Simulation summary

compound	symmetry	system	functional	remark	calculated smallest direct gap [eV]	lab value
PdN6H12O4	C2/m, no. 12	-	rev-vdW-DF2	doubtful: the gap is so narrow that the bands may be crossed or inverted	0.064	-
ordered GaP0.25As0.75	Pmm2, no. 25	using the Al4PAs3 cell parameters	HSE	-	1.409	GaP0.25As0.75 (alloy, F-43m): band gap 1.72 eV (film, photoluminescence)
nordenskiöldine (CaB2SnO6)	-	pressure: 3 GPa	HSE06@PBE	-	6.318	-
graphane (CH)	P-3m1, no. 164	+1.5% shear, axes [11-20] and [1-100]	non-SCC DFTB (tight binding)	-	10.73	-
In2GeSiO7	Cm, no. 8	(100)-plane biaxial strain: +1.6%, cell clamped out of plane	HSE06@PBE	-	3.976	-
Pb4SnTe5	I4/mmm	-	HSEsol	-	0.693	Pb0.8Sn0.2Te (alloy, Fm-3m): band gap 0.21 eV (300 K, p-type, near-surface region, from extrapolation of capacitance curve, electrolyte capacitance-voltage)
TeSe5	C2, no. 5	(001)-plane biaxial strain: +2.4%, cell clamped out of plane	GGA-PBEsol	-	0.293	-
ordered Ge0.5Si0.5O2	P2, no. 3	[001] axis strained uniaxially by -1%	HSE06@PBE	-	6.421	-
Mn2ZrTiO6	R3, no. 146	+0.75% (0001) biaxial strain	LAK	-	1.938	-
ZrSn3S8	R-3m, no. 166	[0001] axis strained uniaxially by +1.6%	HSE03	-	1.336	-
AgAuS	Cmcm, no. 63	-	GGA-PBE	doubtful: it relaxed to a cell whose proportions differ from the given one's by over 8%	0.781	-
GeSi2	I-4m2, no. 119	uniaxial ε_[001] = +2%, ε_⊥ = 0	GW (G₀W₀@PBE)	-	1.201	-
WZ InP	-	-	HSE06@PBE	-	1.417	InP (P63mc): band gap 1.42 eV (nanostructure, 300 K, photoluminescence)
SiO2	Ima2	+1.5% biaxial strain in the (001) plane	PBE+D3	-	5.840	unstrained SiO2 (P42/mnm): optical gap 8.75 eV (single crystal, 290 K, optical absorption threshold)
Hg6Si2O7	-	2D sheet, +2.4% uniaxial strain along the shortest lattice vector, other dimensions fixed	LDA	-	2.331	-
anti-Ruddlesden-Popper Ca4Sb2O	-	using the Ca4Bi2O cell parameters	GGA-PBE	-	1.224	-